Computed values

PBE+D3(BJ) predicts that ZrGeTe4 (Cmc21) ([100], [001] shear strain component = +2.25%) has an elastic strain energy of 0.915 meV atom⁻¹ and a τ of 0.465 GPa.
SevenNet-0 (machine-learned potential) predicts that GeHfO4 (P-6m2) (remark: without LO-TO splitting) has an ω_max(Γ) of 1036 1/cm.
PBEsol gives Ti4HfCN4 (R3m) (-1.5% biaxial strain in the (0001) plane) a density of states N(E) averaged over approximately EF ± 0.2 eV of 0.348 states/eV per atom, an elastic strain energy of 7.688 meV atom⁻¹ and a mean in-plane stress (negative in compression) of -8.428 GPa.
PBE gives CrTiHf2N4 (P2/m) ((100)-plane biaxial strain: -1.5%) a net magnetic moment μ of 0.14 μB per atom.
PBE gives Au3Li (I4/mmm) ((001)-plane biaxial strain: +2.25%) a density of states N(E) averaged over approximately EF ± 0.2 eV of 0.274 states/eV per atom, a mean Fermi speed of 10.00 10⁵ m/s, an elastic strain energy of 5.293 meV atom⁻¹ and a mean in-plane stress (negative in compression) of 1.942 GPa.
vdW-DF2 gives MoCuKN2 (P-4m2) a density of states N(E) averaged over approximately EF ± 0.2 eV of 0.658 states/eV per atom.
WC gives YHg (Pm-3m) a formation enthalpy of -0.61 eV per atom.
r2SCAN predicts that Ta3HfC4 (Pm-3m) has a mean atomic volume of 11.4 Å3/atom.
rigid-ion Morse (force field) predicts that SnGeO4 (Pmn21) (+1% uniaxial strain along [100]) has an elastic strain energy of 1.158 meV atom⁻¹ and a uniaxial stress σ (positive in tension) of 3.480 GPa.
PBE gives GeSi7C8 (R3m) a theoretical density of 3.541 g/cc, a mean nearest-neighbor separation of 1.898 angstrom, a lattice parameter along the a axis of 3.117 angstrom, a cell parameter along the c axis of 61.09 angstrom and a Ge-site bond length averaged over the 4 nearest neighbours of 1.953 angstrom.
PBE gives Ge2BiSb3Te8 (Cm) a lattice parameter along the a axis of 26.89 angstrom, a b lattice parameter of 4.315 angstrom, a cell parameter along the c axis of 7.511 angstrom, a theoretical density of 6.661 g/cc, a mean nearest-neighbor separation of 2.983 angstrom and a cell angle beta (conventional cell) of 95.35 deg.
revPBE gives NbVN2 (P3m1) a density of states N(E) averaged over approximately EF ± 0.2 eV of 0.550 states/eV per atom and a mean Fermi speed of 2.642 10⁵ m/s.
PET-MAD-S 1.6 (machine-learned potential) gives zinc tin antimonide (I-42d) (uniaxial strain ∥ [001]: +0.8%) a mean atomic volume of 31.5 Å3/atom.
PBEsol predicts that HZO (P21) ((010)-plane biaxial strain: +1.5%) has a distance from Zr to its farthest first-shell neighbor of 2.279 angstrom and an out-of-plane strain normal to (010) of -0.929 %.
PBEsol predicts that VAlN2H (P-6m2) ((0001)-plane biaxial strain: +2%) has a net magnetic moment μ of 0.15 μB per atom.
PBE predicts that HfTi3O8 (Amm2) (remark: doubtful: it includes the strain energy of another functional's geometry) has a formation enthalpy of -3.22 eV per atom.
PBE predicts that an atomically thin sheet of MoCrO6 (remark: doubtful) has an ionization potential (IP) of 8.24 eV.
PW91 predicts that Cd3MgS2Se2 (Cm) ((001)-plane biaxial strain: -2%) has a mean atomic volume of 26.8 Å3/atom.
PBEsol predicts that Pt3Fe (P4/mmm) ((001)-plane biaxial strain: +1.5%) has an out-of-plane strain normal to (001) of -1.838 %.
r2SCAN predicts that CdSiNSb (P3m1) (at 1.5 GPa) has a mean atomic volume of 20.8 Å3/atom.
PBEsol predicts that alpha-quartz GeO2 (P3121) (remark: doubtful) has an energy relative to the P6222 phase of -85.92 meV atom⁻¹.
Experiment gives BiPd (P63/mmc) a volume of 22.04 Å³/atom (diffraction). SevenNet-l3i5 (machine-learned potential) predicts that BiPd (P63/mmc) has a mean atomic volume of 23.2 Å3/atom.
PBEsol gives Zn3Cu2O5 (R3m) a theoretical density of 5.806 g/cc, a mean nearest-neighbor separation of 1.951 angstrom, a lattice parameter along the a axis of 3.202 angstrom, a cell parameter along the c axis of 38.97 angstrom and a Cu-site bond length averaged over the 4 nearest neighbours of 1.944 angstrom.
MACE-MPA-0 (machine-learned potential) predicts that PbLi2SiSe4 (Pmm2) (at 2 GPa) (remark: doubtful: it relaxed to a cell whose proportions differ from the given one's by over 8%) has a mean atomic volume of 21.6 Å3/atom.